PET-OMat-S (machine-learned potential) run on Ni2AgCu2 (I4mm) finished: bulk modulus = 144 GPa
MACE-MPA-0+D3(BJ) (machine-learned potential) run on InScZnO4 (R3m) (remark: without LO-TO splitting) finished: ω_max(Γ) = 585 cm-1
rVV10 run on NbCo₂ (P6₃/mmc), biaxially strained by -1.6% in the (0001) plane finished: density of states within about 0.4 eV of the Fermi energy = 1.485 states/eV per atom, highest spin magnetic moment among all atomic sites = 0.000 μB
DFT-r2SCAN run on α-plumbic oxide (Pbcn) finished: largest Pb–ligand distance in the first coordination shell = 2.240 angstrom
DFT-HSE06 run on LiNbRuGe (F4̄3m) finished: theoretical direct band gap = 1.967 eV, hole effective mass m_h* harmonically averaged over directions = 0.525 m_0
DFT-HSE06 run on Na2SiMoN4 (I-4), +4.5% biaxial strain in the (001) plane finished: theoretical energy band gap = 3.44 eV
DFT-r2SCAN run on ordered PtSi₀.₂₅Ge₀.₇₅ (R3m), at the lattice parameters of Sn₄SiGe₃ (remark: doubtful: a control may not isolate what it is meant to, or may not be quite as described) finished: density of states within about 0.2 eV of the Fermi energy = 0.273 states/eV per atom
DFT-r2SCAN run on RhIn₃ (Cmcm) finished: cell volume per atom = 20.8 Å^3/atom
DFT-PBEsol run on Pb₄GeS₅ (I4), biaxially strained by -1.6% in the (001) plane finished: median optical transition energy = 2.464 eV, E_strained − E_unstrained = 6.758 meV per atom, avg. in-plane stress (+ = tension) = -2.707 GPa
HSEsol run on tin ditelluride (P6̄m2) finished: theoretical energy band gap = 0.00 eV
RPA@r²SCAN run on TiNi₃ (I4/mmm) finished: enthalpy of formation = -0.38 eV/atom; vs experiment: TiNi3 (P63/mmc): formation enthalpy -168.8 kJ/mol, or -0.4374 eV/atom (298 K, direct synthesis calorimetry)
rVV10 run on UFe6Ge6 (P6/mmm) (remark: doubtful) finished: cell volume per atom = 14.5 Å^3/atom
optB86b-vdW run on SnHfMoS₆ (P3m1), at 4 gigapascals finished: density of states within about 0.2 eV of the Fermi energy = 0.208 states/eV per atom
DFT-r2SCAN run on AgInTeSe (Cc), P1 ordered phase, 67% dissimilar pairs finished: E − E(I212121 ordering) = -4.551 meV per atom
WC run on lead metastannate (R3̄c), at 6 gigapascals finished: theoretical energy band gap = 1.89 eV; vs experiment: PbSnO3 (Fd-3m) at ambient pressure: band gap 2.8 eV (powder, UV-vis diffuse reflectance)
DFT (LDA) run on K3AsP2 (C2/c) finished: m_e* = 1.13 m_0